First-principles data

We ran r2SCAN on a sheet of C in P6/mmm (2 layers) (remark: doubtful) and found that its work function φ is 4.29 eV. When C (graphene, P63/mmc) is measured, the work function is 4.34 eV (monolayer, film).

We ran r2SCAN on the (110) surface of SrYO in C2/m (7.8 Å film) and found that its work function φ is 2.54 eV.

We ran LDA on a substitutional Br impurity at the Te site (Br_Te) (next to 3 Bi) in a sheet of BiSbSeTe2 (12.5% Br) (remark: doubtful) and found that its work function φ is 4.11 eV.

When a (110) slab of tetragonal TaRh4Al5 in #123 (4.2 Å film) is calculated with HSE06 (remark: doubtful), the work function φ is 4.51 eV.

When a (11-20) slab of Nb2SC MAX phase (8.2 Å film) is calculated with PBEsol, the work function φ is 4.09 eV.

When a (100) slab of triclinic Au5BiS4 in #2 (4.0 Å film) is calculated with r2SCAN+SOC, the work function φ is 5.47 eV.

When a (110) slab of orthorhombic Rh2ZnB in #63 (11.2 Å film) is calculated with HSE06, the work function φ is 4.06 eV.

When a (100) slab of tetragonal Cu8P in #139 (3.8 Å film) is calculated with r2SCAN+D3(BJ) (remark: doubtful), the work function φ is 4.19 eV.

We ran r2SCAN on the (001) surface of Hf4NbN5 in I4/m (6.7 Å film) and found that its work function φ is 2.18 eV.

We ran vdW-DF-C09 on the (110) surface of LiNbIrAl in F-43m (8.6 Å film) and found that its work function φ is 3.32 eV.

We ran PBEsol on a (10-10) slab of hexagonal YCuPb in #186 (3.9 Å film) and found that its work function φ is 4.22 eV.

When a (001) surface slab of NbIr (about 10 Å thick, with Ta for the outermost Nb) is calculated with HSE06, the work function φ is 4.30 eV.

When a (110) slab of orthorhombic CaZnIn4 in #63 (8.6 Å film) is calculated with HISS, the work function φ is 3.77 eV.

We ran PBEsol on a (11-20) slab of hexagonal Ti4CrAlC2 in #187 (7.5 Å film) and found that its work function φ is 3.28 eV.

We ran HSE06 on a (100) surface slab of SrIrNiSb2 (about 11 Å thick (on the ordered crystal's own axes), with Ru for the outermost Ir) and found that its work function φ is 3.91 eV.

We ran LDA on an isolated sheet of monoclinic ordered Hf0.5Zr0.5VSe4 in #12 (1 layer) and found that its work function φ is 5.61 eV.

We ran BEEF-vdW on a (101) slab of tetragonal BaScAs in #129 (7.9 Å film) and found that its work function φ is 2.57 eV.

We ran r2SCAN on a (100) film of CaCu9Cd2 (about 8 Å thick, with Ag for the outermost Cd) and found that its work function φ is 4.45 eV.

When a (110) slab of cubic Rh2CuAl in #225 (10.4 Å film) is calculated with rev-vdW-DF2, the work function φ is 5.15 eV.

When a (110) slab of cubic VRuIrGa in #216 (8.5 Å film) is calculated with BEEF-vdW, the work function φ is 4.79 eV.

We ran r2SCAN on a (100) slab of orthorhombic Ca2IrPdZn in #44 (4.2 Å film) and found that its work function φ is 3.25 eV.

We ran PBEsol on the (100) surface of Pd2Cu2InSn in I4mm (5.6 Å film) and found that its work function φ is 4.46 eV.

When a (10-10) slab of hexagonal NbIrIn in #189 (20.0 Å film) is calculated with LDA, the work function φ is 4.41 eV.

When the (110) surface of ScAuZnIn in F-43m (11.7 Å film) is calculated with HISS+SOC, the work function φ is 4.33 eV.

We ran HISS on a (100) surface slab of ordered In0.25Ga0.75 (about 8 Å thick ({110} on the underlying tetragonal axes), with Pd for the outermost Ga) and found that its work function φ is 4.00 eV.

When a (110) slab of cubic RuFeIrSi in #216 (6.2 Å film) is calculated with HSE06, the work function φ is 4.75 eV.

We ran HSEsol+SOC on the (100) surface of LaZnAl in Imm2 (9.2 Å film) and found that its work function φ is 3.46 eV.

We ran sX-LDA on a (010) slab of orthorhombic IrAl3 in #62 (11.5 Å film) and found that its work function φ is 3.88 eV.

When a (100) surface slab of BaZnAl3 (about 13 Å thick) is calculated with vdW-DF3-opt1, the work function φ is 3.67 eV.

We ran vdW-DF-cx on the (100) surface of CaNiSiGe2 in I4mm (4.2 Å film) and found that its work function φ is 4.24 eV.

We ran MS0 on the (10-10) surface of IrPt2 in P-3m1 (21.5 Å film) and found that its work function φ is 5.62 eV.

When the (001) surface of W4AlSe8 in F-43m (10.1 Å film) is calculated with PBEsol, the work function φ is 4.61 eV.